C10H10Fe (P21/c): theory against experiment

### Highest zone-center phonon (calculated without LO-TO splitting)
| source | value | notes |
|---|---|---|
| HSE06+D3(BJ) | 3278 cm⁻¹ | calculated |
| rVV10 | 3162 cm⁻¹ | calculated |
| r²SCAN+D3(BJ) | 3247 cm⁻¹ | calculated |
| measured | 3101 cm⁻¹ | single crystal, 295 K, ATR-FTIR |
| measured | 3105 cm⁻¹ | powder, 295 K, FTIR in KBr pellet |